DFT results

Calculations on wurtzite GaP (P63mc) with HSE06@PBE yield a computed E$_{gap}$ of 2.16 eV. Experimentally, GaP (wurtzite, P63mc) has a band gap of 2.13 eV (nanostructure, 4 K).
Calculations on AuIn (R$\bar{3}$m) with LDA+SOC yield a computed E$_{gap}$ of 0.00 eV. Experiment gives AuIn (phase not stated) a band gap of 0 eV (a metal, no gap).
With PBE0, we obtain for AgSbS2 (R3m) a computed E$_{gap}$ of 1.62 eV. When AgSbS2 (phase not stated) is measured, the band gap is 1.72 eV.
Calculations on C40 CrSi$_2$ with optB88-vdW yield a computed E$_{gap}$ of 0.43 eV. When it is measured, the band gap is 0.3 eV (approximate).
With HSE06@PBE, we obtain for zinc-blende ZnS (F$\bar{4}$3m) (+2% uniaxial deformation along [111], cell otherwise fixed) a computed E$_{gap}$ of 3.25 eV. Experiment gives unstrained ZnS (sphalerite, F-43m) a band gap of 3.54 eV (298 K).
With PBE+D2, we obtain for Al$_4$Sb$_3$As (P3m1) a computed E$_{gap}$ of 0.24 eV.
With SCAN, we obtain for Ta$_2$MoSi$_6$ (I4/mmm) a computed E$_{gap}$ of 0.00 eV.
Calculations on NbWCaKO6 (F-43m, no. 216) (pressurized to 5 GPa) with LAK yield a computed E$_{gap}$ of 0.00 eV.
Calculations on TiZrTaV (Pmm2) with PBEsol yield a computed E$_{gap}$ of 0.00 eV.
With HSE06, we obtain for a sheet of GeBi2Te4 (+2% uniaxial strain along a shortest lattice vector) a computed E$_{gap}$ of 1.26 eV.
With LDA, we obtain for cubic Na$_3$SbS$_4$ a computed E$_{gap}$ of 1.66 eV.
Calculations on CdSnAl$_4$O$_8$ (F$\bar{4}$3m) with PBE yield a computed E$_{gap}$ of 1.05 eV.
With PBE0@PBE, we obtain for CdMg3O4 (Cm) (+1.8% shear strain between [010] and [001]) a computed E$_{gap}$ of 3.95 eV.
With PW91, we obtain for ScV2N2Br (P-6m2) (+4.5% uniaxial strain along [1-100]) a computed E$_{gap}$ of 0.00 eV.
With HSE06@PBE, we obtain for Ba$_2$F$_2$ClI (P4mm) (+1% strain applied along the [110] axis) a computed E$_{gap}$ of 5.52 eV.
With PBE+D3(BJ), we obtain for 4H-SiC a computed E$_{gap}$ of 2.22 eV. Experiment gives SiC (P63mc) a band gap of 3.2 eV (4H, 298 K).